Calculated properties

[mBEEF] Na3Sr3P2Sb (space group P-62m, hexagonal): calculated smallest direct gap = 1.629 eV
[PET-OMAD-S (machine-learned potential)] Al4Pt2GaSi (space group P-6m2, hexagonal): volume = 16.0 Å³ per atom
[MACE-MPA-0 (machine-learned potential)] Pb2ZnSnTe4 (space group R-3m): lowest optical phonon at the zone centre (negative if imaginary) = -27.52 cm⁻¹
[PBEsol] MgPb2SnS4 (space group C2/m, monoclinic): mean distance from the S site to its 6 nearest neighbours = 2.858 Å
[r2SCAN] Y3Ru2Ga (space group P4/mmm): resistivity times mean free path, ρλ (along c) = 18.85 10⁻¹⁶ Ω m²
[EV93] ScAl2F9 (space group P-3m1) (remark: doubtful): hole mass (harmonic mean over directions) = 2.902 m_e
[SevenNet-l3i5 (machine-learned potential)] inverse Heusler Mn2RuSn, -1.5% biaxial strain in the (111) plane: energy relative to the unstrained cell = 2.125 meV/atom, mean in-plane stress, positive in tension = -1.540 GPa
[r2SCAN] Hf2Si (space group I4/mcm, tetragonal), -1% uniaxial strain along [110]: density of states within about 0.2 eV of the Fermi level = 0.354 states/eV per atom, energy relative to the unstrained cell = 1.454 meV/atom, uniaxial stress, positive in tension = -2.479 GPa
[rev-vdW-DF2] SnCdS2 (space group Pm, monoclinic), on the lattice of SnGeS2: calculated band gap = 0.32 eV
[GW (G0W0@r2SCAN)] ScNaTe2 (space group P-3m1): calculated band gap = 1.96 eV; vs observed: ScNaTe2 (R-3m): band gap 1.2 eV (powder, optical absorption)
[r2SCAN] IrCu3 (space group Pmmm, orthorhombic): calculated band gap = 0.00 eV
[r2SCAN] SrBi2SnO6 (space group R3), at 4 GPa: static dielectric constant = 37.3